When Cd3MgSSe3 (R3m) (ε_biax = -1% in the (0001) plane) is calculated with PET-OMat-S (machine-learned potential), the volume is 27.9 Å³/atom.
When Zn3Mg2O5 (Imm2) is calculated with PET-OMAD-S (machine-learned potential), the volume is 11.9 Å³/atom.
When Mg3ZnSTe3 (R3m) is calculated with DFT (r2SCAN), the volume is 29.5 Å³/atom.
When ZnMg5O6 (P-4m2) (at a pressure of 1.5 GPa) is calculated with optPBE-vdW, the volume is 14.7 Å³/atom.
We ran r2SCAN+D3(BJ) on CdMgTe2 (P-4m2) (ε_biax = -1.5% in the (001) plane) and found that its volume is 33.5 Å³/atom.
We ran PET-MAD-S 1.6 (machine-learned potential) on In2V3ZrC2 (P3m1) and found that its volume is 14.5 Å³/atom.
When Ca4GeTe5 (I4) is calculated with PET-OMAD-S (machine-learned potential), the volume is 30.4 Å³/atom.
When Al5As2P3 (R3m) is calculated with DFT (LDA), the volume is 21.1 Å³/atom.
When Ge2Si (I-4m2) is calculated with DFT (r2SCAN), the volume is 21.8 Å³/atom.
When AuK2Cl4 (P4/mmm) is calculated with DFT (r2SCAN), the volume is 29.6 Å³/atom.
We ran DFT (r2SCAN) on Ti3Mo5 (Im-3m) and found that its volume is 15.6 Å³/atom.
When VTeCl (C2/m) is calculated with HSE06+D3(BJ), the volume is 20.2 Å³/atom.
We ran OFR2 on Mo4Ta (R-3m) and found that its volume is 15.8 Å³/atom.
We ran DFT (r2SCAN) on AgAlSiSe4 (I-4) and found that its volume is 24.8 Å³/atom.
We ran SCAN on TiMnRhGe (F-43m) and found that its volume is 13.1 Å³/atom.
We ran BEEF-vdW on Hf2GeN4 (I-42d) (+2.4% strain applied along the [001] axis) and found that its volume is 13.1 Å³/atom.
When Pb4Se2STe (Cm) is calculated with optB88-vdW, the volume is 31.6 Å³/atom.
We ran PET-MAD-S 1.6 (machine-learned potential) on CdSe (Fm-3m) (-2.4% biaxial strain in the (110) plane) and found that its volume is 22.3 Å³/atom. Measurements on unstrained CdSe (P63mc) find a volume of 28.05 Å³/atom (diffraction).
When AlGa2ZnBa (I-4m2) (+1% strain applied along the [001] axis) is calculated with DFT-PBEsol, the volume is 21.5 Å³/atom.
When Ca3GeS4 (Pmm2) is calculated with hybrid DFT (HSE06), the volume is 22.7 Å³/atom.
When inverse perovskite Sr3NSb is calculated with PET-OMAD-S (machine-learned potential), the volume is 27.0 Å³/atom.
When Pb3Sn5Si2 (Cm) is calculated with DFT (r2SCAN), the volume is 33.6 Å³/atom.
When Ga4PSb3 (P3m1) is calculated with PET-OMat-S (machine-learned potential), the volume is 27.7 Å³/atom.
We ran r2SCAN+SOC on YAuSSe (Cmm2) and found that its volume is 22.8 Å³/atom.
We ran HSEsol on Li2BeBr4 (I-42m) and found that its volume is 25.6 Å³/atom.
When Hf2VW (Fm-3m) is calculated with optPBE-vdW, the volume is 18.6 Å³/atom.
We ran DFT (r2SCAN) on Mg3HgTe4 (P-43m) and found that its volume is 34.2 Å³/atom.
When Ga3RuZn2 (R-3m) is calculated with DFT (LDA), the volume is 15.0 Å³/atom.
When HfRh2Co (P4/mmm) is calculated with HSE12, the volume is 14.8 Å³/atom.
We ran hybrid DFT (HSE06) on Cu4NbCd (F-43m) and found that its volume is 14.0 Å³/atom.
When MoHf2 (I4/mmm) is calculated with OFR2, the volume is 19.3 Å³/atom.
When HgPb5S6 (P-3m1) is calculated with hybrid DFT (HSE06), the volume is 25.5 Å³/atom.